Computed values

Formula, Symmetry, Case, expt., Method, Remark, Result
W₃Y₂O₁₂, #15, -, W3Y2O12 (Pbcn): density = 4.4 g/cm³, DFT (r2SCAN), -, mass per unit volume 6.68 g cm⁻³; energy above the convex hull of competing phases -19 meV per atom; atomisation energy per atom 6.76 eV per atom
Al₈Mg₃Na, #156, -, -, DFT (r2SCAN), -, magnetic moment 0.0 μB/atom
HfZr2Ir, I-42m, -, -, DFT (r2SCAN), the magnetic order is undecided, magnetic moment 0.1 μB/atom
olivine-type Ca₂SiSe₄, -, neutral Se vacancy (V_Se), -, DFT (r2SCAN), -, vacancy-induced change in total magnetic moment 0.00 Bohr magnetons
TlHgEu₂, #225, -, -, r2SCAN+rVV10, -, magnetic moment 0.0 μB/atom
NiAg₂F₄ (1 1 1̄) surface, #14, -, -, DFT (r2SCAN), -, surface formation energy 0.6 J m⁻²
Sc₅Ge₂Te₂ (1 0 0) surface, #64, -, -, r2SCAN+rVV10, -, surface formation energy 0.6 J m⁻²
Mo₈Ta, #139, -, -, DFT (r2SCAN), -, bulk modulus B0 266 GPa
Y₃Si₆N₁₁, #100, O interstitial (Oᵢ), -, "the study of a defect (r2SCAN, against HSE06's band edges)", -, "energy of formation of the defect with the Fermi energy at the gap centre, in the growth limit that favours it 3.67 eV; interstitial E_f at EF = Eg/2 (elemental chemical potential) -1.10 eV"
BaCaO₄, #123, -, -, "r2SCAN, of the electrons alone, at long wavelengths", -, optical anisotropy Δn 0.073; refractive index 1.819
AlNaPo₂, #140, -, -, r2SCAN+rVV10, -, calculated direct band gap 1.25 eV
ZrBaO₃, #140, -, "ZrBaO3 (cubic perovskite, Pm-3m): smallest direct gap = 4.89 eV (UV-visible transmittance)", hybrid DFT (HSE06), -, calculated direct band gap 4.70 eV
WTa₈ (1 1 0) surface, #139, -, -, DFT (PBEsol), -, surface formation energy 2.6 J m⁻²
Ti₃PbO₇ (1 0 1) surface, #11, -, -, DFT (r2SCAN), -, surface formation energy 0.7 J m⁻²
Sc₄AsS₂ (1 3 0) surface, #63, -, -, DFT (r2SCAN), -, "molecular H₂ adsorption energy (DFT, r2SCAN) -0.29 eV"
Mn₂As, #129, -, -, DFT (r2SCAN), -, heat of formation -0.4 eV per atom